DFT results

TiCu2SeTe2 in Cmc21, orthorhombic, -1.5% strain along [010], no Poisson relaxation by DFT-HSE06 -> calculated bandgap energy 0.0 eV
H8N2ClF in F-43m, cubic, under 7.5 GPa pressure by DD-PBE0 -> calculated bandgap energy 9.9 eV
Pd6RhW in P4/mmm, tetragonal by PBEsol+DMFT -> calculated bandgap energy 0.0 eV
Sr3Fe3Si2NbO14 in P321, trigonal, magnetic configuration: parallel by DFT (LDA) (remark: doubtful: the cell isn't fully relaxed) -> calculated bandgap energy 0.4 eV
AuCs5O2Te in P4/mmm, tetragonal by ωB97X -> calculated bandgap energy 6.2 eV
ordered In0.5Ga0.5P0.75As0.25 in Pm, monoclinic, biaxial ε_∥ = +1.5%, (001) plane by DFT-PBEsol -> calculated bandgap energy 0.2 eV
ZnHg2Cd3Te6 in P3m1, trigonal by DFT-HSE06 -> calculated bandgap energy 0.8 eV
IrN2 in P21/c, monoclinic, +1% strain along [010], no Poisson relaxation by HSE12s -> calculated bandgap energy 1.0 eV
NbCuO3 in P21/c, monoclinic by evGW@r2SCAN -> calculated bandgap energy 1.6 eV [measured: NbCuO3 (C2/m): band gap 2.0 eV (approximate value)]
AgSr2LiP2 in P-6m2, hexagonal by TASK -> calculated bandgap energy 1.5 eV
Bi2Se in P-3m1, trigonal, applied [11-20]–[1-100] shear of +2.25% by vdW-DF3-opt1 -> calculated bandgap energy 0.0 eV
AlNiLa in P-6m2, hexagonal by optB88-vdW -> calculated bandgap energy 0.0 eV [measured: AlNiLa (phase not stated): band gap 0 eV (a metal, no gap)]
HfO2 in Pmn21, orthorhombic, applied [100]–[010] shear of +1.12% by M06-2X -> calculated bandgap energy 8.5 eV [measured: unstrained HfO2 (phase not stated): band gap 5.68 eV]
PdCr2S6 in P-31m, trigonal, under 2 GPa pressure by DFT-HSE06 -> calculated bandgap energy 0.0 eV
Mo in P63/mmc, hexagonal by HSE03 -> calculated bandgap energy 0.0 eV [measured: Mo (Im-3m): band gap 0 eV (a metal, no gap)]
PbCa2 in Pnma, orthorhombic by LAK (remark: doubtful: the gap is so narrow that the bands may be crossed or inverted) -> calculated bandgap energy 0.1 eV [measured: band gap 0.46 eV (temperature dependence of resistivity)]
Au5Nb in Cmmm, orthorhombic, biaxial ε_∥ = +1%, (001) plane by DFT-HSE06 -> calculated bandgap energy 0.0 eV
Cr2PtB2 in Immm, on the lattice of Cr2NiB2 by DFT-HSE06 -> calculated bandgap energy 0.0 eV
paraelectric thiourea (CH4N2S), under 8 GPa pressure by r2SCAN+D4 -> calculated bandgap energy 3.1 eV
ordered Hf0.5Ti0.5Fe2 in P-3m1, trigonal by SCAN+rVV10 (remark: doubtful) -> calculated bandgap energy 0.0 eV
Ga4Ir2Mn in R-3m, rhombohedral by BEEF-vdW -> calculated bandgap energy 0.0 eV
MgCuZn2Se4 in I-42m, +1% uniaxial strain along [100] by DFT-r2SCAN -> calculated bandgap energy 0.0 eV
RbRhSe2 in R-3m by DFT (LDA) -> calculated bandgap energy 0.6 eV
TlKBr2 in R-3m, rhombohedral by N12 -> calculated bandgap energy 3.3 eV